Simulation summary

Q: What does PBE+U give for LuCoGe₂O₇ (Cmme)?
A: The enthalpy of formation is -2.36 eV/atom.

Task: estimate the LAK result for FeNi3 (Cmmm).
Answer: mean density of states in a window of roughly ±0.2 eV centred on E_F 0.715 states/eV per atom, average electron speed at the Fermi level 3.921 10⁵ m/s, near-E_F spin polarization -67.16 % and highest spin moment of any atom 3.054 μ_B
As measured, FeNi3 (phase not stated) has an ordered moment of 2.91 μB (for Fe).

Task: estimate the LDA result for a two-dimensional structure of PtSeTe (remark: doubtful).
Answer: electron affinity 4.86 eV

Q: What does MACE-MPA-0 (machine-learned potential) give for Pd₂Ni₂SiGe₃ (Pm)?
A: The cell volume per atom is 14.6 Å^3/atom.

Task: estimate the PBEsol result for intermetallic Fe₃Co₂Ni (P-3m1) (+0.75% biaxial strain in the (0001) plane).
Answer: total magnetic moment per atom 2.02 μ_B/atom

Task: estimate the PBEsol result for lanthanum tantalate (P4/mmm) (on the lattice of LuTaO4).
Answer: effective mass of electrons 0.69 m0

Task: estimate the PBE result for CuAu-ordered InGaSb2 (P-4m2) (+1.8% shear strain between [110] and [001]).
Answer: lowest zone-center optical phonon frequency (negative if imaginary) 43.42 cm⁻¹

Q: What does PET-OMat-S+D3(BJ) (machine-learned potential) give for LiSrTiH6 (F-43m) (-1% uniaxial strain along [111])?
A: The strain energy per atom is 0.229 meV atom⁻¹ and the σ_uniaxial (tensile > 0) is -0.591 GPa.

Q: What does SCAN give for a two-dimensional structure of GeSb₂Se₄?
A: The computed direct band gap is 0.481 eV.

Task: estimate the PET-MAD-S 1.6 (machine-learned potential) result for intermetallic LiPdGa₂ (Fm-3m).
Answer: cell volume per atom 14.3 Å^3/atom
In experiments on LiPdGa2 (Fm-3m), the volume is 13.87 Å³/atom (diffraction).

Task: estimate the PBEsol result for Ag2PbGeTe4 (Ama2) (-0.8% biaxial strain in the (001) plane) (remark: doubtful: the gap is so narrow that the bands may be inverted).
Answer: effective mass of electrons 0.29 m0

Q: What does r²SCAN give for TiRuCN (R3m)?
A: The cell volume per atom is 10.1 Å^3/atom.

Task: estimate the LDA result for spinel cobalt(II,III) oxide (remark: not the ground state).
Answer: highest spin moment of any atom 2.136 μ_B
Experimentally, it has an ordered moment of 3.4 μB (spinel, for Co, neutron diffraction).

Q: What does PBEsol give for Cd₃ZnSeTe₃ (R3m) (at 1.5 GPa)?
A: The harmonic average of the effective mass of holes over crystal directions is 0.153 m0.

Task: estimate the r²SCAN result for Zn₆SeSTe₄ (P3).
Answer: computed band gap 1.26 eV

Q: What does GW (G₀W₀@PBE) give for tetragonal rutile tin dioxide?
A: The computed direct band gap is 1.951 eV.
When it is measured, the band gap is 3.6 eV (bulk).